| crystal | symmetry | case | experiment | functional | remark | result |
|---|---|---|---|---|---|---|
| Sn3S4Se2 | C2/m | -4.5% uniaxial strain along [010] | - | HSE06+D3(BJ) | - | computed direct band gap 1.818 eV; strain-induced change in total energy 20.07 meV/atom; uniaxial normal stress (compression negative) -6.499 GPa |
| Zn2TiSb | P4/mmm | - | - | PET-OMAD-S (machine-learned potential) | - | VRH shear modulus G 44.54 GPa; modulus of elasticity (Hill average) 116.1 GPa; C11 165.8 GPa; C12 78.16 GPa; C13 68.31 GPa; C33 130.5 GPa |
| Cu2Sr | P6/mmm | same cell size and shape as SrZn2 | - | PBEsol | without LO-TO splitting | maximum zone-center phonon frequency (no LO-TO splitting) 124 cm^-1 |
| ZnTe | P6422 | - | - | LDA | - | frequency of the lowest Γ-point optical mode (negative values denote imaginary frequencies) 45.79 cm^-1 |
| WHfV2S8 | Pmm2 | - | - | LDA | - | magnetic moment per atom 0.1 μ_B/atom |
| HfCd2O4 | C2/m | +0.75% isotropic strain within the (001) plane | - | r2SCAN | - | V/N 14 A^3/atom |
| InGeCrF6 | P3 | uniaxially strained by -0.75% along [11-20] | - | HSE06 | - | magnetic moment per atom 0.3 μ_B/atom |
| YClBr2 | C2/m | +0.75% isotropic strain within the (001) plane | - | HSE06+D3 | - | V/N 36 A^3/atom |
| GaSi3C3N | Pm | - | - | r2SCAN | without LO-TO splitting | maximum zone-center phonon frequency (no LO-TO splitting) 855 cm^-1 |
| RuLiF6 | P312 | -1.2% isotropic strain within the (0001) plane | - | r2SCAN-L | - | highest spin moment of any atom 2.082 μ_B; strain-induced change in total energy 1.555 meV/atom; mean in-plane stress (negative in compression) -0.843 GPa |
| Ca6HfSe5S3 | Fmm2 | - | - | r2SCAN | - | mean interatomic distance between selenium and its 5 nearest neighbouring atoms 2.891 Å |
| Al2C | P63/mmc | - | - | PBEsol+D3 | doubtful | electronic DOS in a window of about ±0.2 eV centered on the Fermi energy 0.064 states/eV per atom |
| fluorite-type SrCl2 | Fm-3m | +1.2% biaxial strain in the (111) plane | unstrained SrCl2 (Fm-3m): thermal conductivity = 2.3 W/(m K) (300 K), thermal conductivity = 2.2074 W/(m K) (ceramic, 299.01 K, hot pressed with 3 vol% TiO2, corrected for TiO2 and radiation, radial heat flow) | PBEsol | - | frequency of the lowest Γ-point optical mode (negative values denote imaginary frequencies) 133.5 cm^-1; lattice thermal conductivity at 300 K, averaged over x, y and z 2.462 W/(m·K); lattice contribution to the thermal conductivity normal to the c axis at 300 K 2.374 W/(m·K); lattice contribution to the c-axis thermal conductivity at 300 K 2.637 W/(m·K); orientation-averaged phonon thermal conductivity at 300 K for isotopically pure material 2.477 W/(m·K) |
| zinc-blende GaSb | - | +0.75% shear, axes [110] and [001] | - | r2SCAN | - | strain-induced change in total energy 0.219 meV/atom; shear stress 0.317 GPa |
| SnAg2MgTe4 | I-42m | - | - | PET-OMAD-S (machine-learned potential) | - | V/N 33 A^3/atom |
| ordered Ge0.5Si4.5C | Pmm2 | uniaxially strained by +1.6% along [100] | - | GFN1-xTB (tight binding) | - | V/N 18 A^3/atom |